CuC6N4H6 (P21/c): calculated and measured properties

Volume: calculated: r2SCAN+rVV10 10.01 Å³/atom | expt.: 10.61 Å³/atom (123 K, diffraction)